Experiment gives AlBO3 (R-3c) a volume of 7.91 Å³/atom (diffraction). At the PET-MAD-S 1.6 (machine-learned potential) level, calcite-type AlBO3 [R-3c] shows a mean atomic volume of 7.9 A^3/atom.
According to PBE, MgGeAs2 [P3m1] has a mean atomic volume of 26.2 A^3/atom.